Calculated properties

compound; symmetry; system; method; remark; result; measured
Rb2NaInI4; P2/m, No. 10; +0.75% (100) biaxial strain; r2SCAN+D3(BJ)-ATM; -; calculated smallest direct gap 3.231 eV; -
Si3GeC6; Cm; +1.5% biaxial strain in the (100) plane, other dimensions held; OFR2; -; calculated smallest direct gap 1.068 eV; -
TiPtSi; F-43m, No. 216; +3% (110) biaxial strain; HSE06; -; calculated smallest direct gap 2.174 eV; -
W3Se2Te4; P-6m2, No. 187; uniaxially strained by -1.6% along [0001]; HSE06; -; calculated smallest direct gap 0.609 eV; -
GaBNP; Pmc21, No. 26; uniaxially strained by -1.2% along [100]; vdW-DF3-opt1; -; calculated smallest direct gap 0.533 eV; -
CuHg2InTeS3; P1, No. 1; -; LDA; doubtful: the gap is so narrow that the bands may be crossed or inverted; calculated smallest direct gap 0.032 eV; -
BaZnOPo; P63mc, No. 186; -; HSE06; -; calculated smallest direct gap 1.826 eV; -
fluorite CdF2; Fm-3m; -2.25% uniaxial strain along [111]; r2SCAN; -; calculated smallest direct gap 4.171 eV; unstrained CdF2 (Fm-3m): smallest direct gap 8.4 eV
h-BN; P63/mmc; at 4 GPa; r2SCAN0; -; calculated smallest direct gap 6.936 eV; BN (hexagonal layered, P63/mmc): smallest direct gap 6.36 eV (film, 300 K, photocurrent excitation spectroscopy)
GaS; R-3m; -; TPSSh; -; calculated smallest direct gap 2.447 eV; GaS (3-layer polytype, R-3m): band gap 2.55 eV (film, room-temperature photoluminescence)
Sr2SbSnP; P21/m, No. 11; in the unit cell of Sr2SbSnAs; HISS; -; calculated smallest direct gap 1.296 eV; -
HfZrN2O; I4mm, No. 107; -; r2SCAN0; -; calculated smallest direct gap 4.248 eV; -
Cd2In3AlO8; R-3m, No. 166; -; HLE17; -; calculated smallest direct gap 2.219 eV; -
B3As2Sb; Imm2, No. 44; -2.4% (010) biaxial strain; r2SCANh; -; calculated smallest direct gap 1.663 eV; -
In4AlSb5; Imm2, No. 44; -; HSE06; -; calculated smallest direct gap 0.634 eV; -
monoclinic WO3; P21/c; -2% uniaxial strain along [100]; AK13; -; calculated smallest direct gap 2.356 eV; unstrained WO3 (P21/c): smallest direct gap 3.5 eV (direct optical gap, photoelectrochemical)
GeS2; I-42d, No. 122; biaxially strained by +3% in the (001) plane, cell otherwise fixed; HSE06; -; "calculated smallest direct gap 3.814 eV; energy relative to the unstrained cell 5.412 meV/atom; mean in-plane stress, positive in tension 1.101 GPa"; -
CdHg2Zn2Se5; R3m; -; B1WC; -; calculated smallest direct gap 0.590 eV; -
Mg3Zn2S5; I-4m2, No. 119; -; EV93; -; calculated smallest direct gap 3.524 eV; -
MgGa2HfO6; R3; -; MN15; -; calculated smallest direct gap 7.645 eV; -
2H delafossite CuAlO2; -; biaxially strained by +1.6% in the (10-10) plane, cell otherwise fixed; r2SCAN; -; calculated smallest direct gap 2.821 eV; -
LiAsCO; Cmcm, No. 63; -; DSH; -; calculated smallest direct gap 3.954 eV; -
SrSO4; I41/amd, No. 141; -; mBJ; -; calculated smallest direct gap 8.535 eV; -
Ag3AuSe2; R32, No. 155; uniaxially strained by +1% along [11-20]; HSE06; -; "calculated smallest direct gap 1.194 eV; energy relative to the unstrained cell 0.181 meV/atom; uniaxial stress, positive in tension 0.267 GPa"; unstrained Ag3AuSe2 (I4132): band gap 0.9 eV (powder, diffuse reflectance)
GeAs2Te4; R-3m; +2.4% biaxial strain in the (0001) plane; HSE06; -; calculated smallest direct gap 0.414 eV; -
LiScSn2O6; R3, No. 146; uniaxially strained by +2.4% along [0001]; r2SCAN; -; calculated smallest direct gap 3.313 eV; -
InPS3Se; P1; -1.5% uniaxial strain along [001]; HISS; -; calculated smallest direct gap 3.753 eV; -
LiO; C2/m, No. 12; -3.6% strain along [010], no Poisson relaxation; PBE0-1/3; -; calculated smallest direct gap 6.824 eV; unstrained LiO (P63/mmc): optical gap 3.0 eV (powder, 295 K, UV/Vis diffuse reflectance)
BAlAs2; Pmm2; -1.5% biaxial strain in the (001) plane; DD-RSH-CAM; -; calculated smallest direct gap 0.886 eV; -
Sc2AlN3; Immm, No. 71; -1.5% strain along [001], no Poisson relaxation; HSE06; -; "calculated smallest direct gap 2.881 eV; energy relative to the unstrained cell 3.860 meV/atom; uniaxial stress, positive in tension -7.752 GPa"; -
SnGe2SiS8; P-4; on the lattice of SnGe2SiSe8; sX-LDA; -; calculated smallest direct gap 3.017 eV; -
Ag2InGaSeTe3; P1, No. 1; 6 GPa; M08-SO; -; calculated smallest direct gap 2.984 eV; -